[r2SCAN+D3(BJ)] In2Po5 (C2/m), sheet, 1 layer: electron affinity χ = 3.63 eV
[PBEsol] GeO2 (Pna21), (010) surface, 14.3 Å film: electron affinity χ = 5.76 eV
[HSE06] radium oxide, (112̄0)-cut slab, roughly 12 Å in thickness, outermost Ra sites occupied by Sr: electron affinity χ = 0.73 eV
[r2SCAN+D3(BJ)] rhombohedral BaBi₂O₄ (#166), nanosheet, 3-layer-thick film: electron affinity χ = 2.05 eV
[HSE12] monoclinic Fr₂Na₃Br₅ (#12), (010) facet, 9.3 Å thick layer: electron affinity χ = 1.76 eV
[PBEsol] orthorhombic bismuth fluoride (#62), (100) facet, 9.8 Å thick layer: electron affinity χ = 3.10 eV
[r2SCAN+rVV10] orthorhombic Rb₂Co₂NiS₄ (#69), (110) facet, 4.9 Å thick layer: electron affinity χ = 2.31 eV
[HSE06] trigonal Hf₂TiSiC₄ (#156), (112̄0) facet, 8.5 Å thick layer: electron affinity χ = 2.47 eV
[HSE12] hexagonal zirconium diselenide (#186), nanosheet, 1-layer: electron affinity χ = 4.92 eV [experiment: ZrSe2 (P-3m1): electron affinity 5.02 eV ((001) face, photoemission threshold minus known band gap)]
[HISS] monoclinic Li₂UBr₆ (#12), (110) facet, 11.3 Å thick layer: electron affinity χ = 3.92 eV
[r²SCAN] orthorhombic AgPS (#62), (100) facet, 17.7 Å thick layer: electron affinity χ = 4.42 eV
[HISS] B4CO4 (I-4), (110) surface, 4.0 Å film: electron affinity χ = 3.21 eV
[TASK] MgPb3S3Se (Cm), (010) surface, 4.1 Å film: electron affinity χ = 1.86 eV
[WC] Zn2GeTe4 (I-42m), (101) surface, 5.3 Å film: electron affinity χ = 3.82 eV
[PBEsol] tetragonal Pb₃SnSe₄ (#123), (110) facet, 6.1 Å thick layer: electron affinity χ = 3.22 eV
[HSE12] monoclinic MgPbSe₂ (#12), (100) facet, 16.2 Å thick layer: electron affinity χ = 3.14 eV